formula  symmetry  case  functional  calculated smallest valence-to-conduction band gap at the same k-point [eV]  observed
LiSbTe2  P-3m1  -3% uniaxial strain along [0001]  DFT-r2SCAN  0.902  -
LaGaO3 (lanthanum gallate)  #74  biaxial ε∥ = +1.5%, (010) plane  DFT-PBEsol  3.508  unstrained LaGaO3 (Pnma): band gap = 4.4 eV
monoclinic zirconia  -  -  DFT-PBEsol  3.642  smallest direct gap = 5.3 eV (monoclinic, electron energy loss spectroscopy)
ordered InP0.5As0.5  #31  sheared by +0.75% between the [010] and [001] axes  DFT-r2SCAN  0.543  -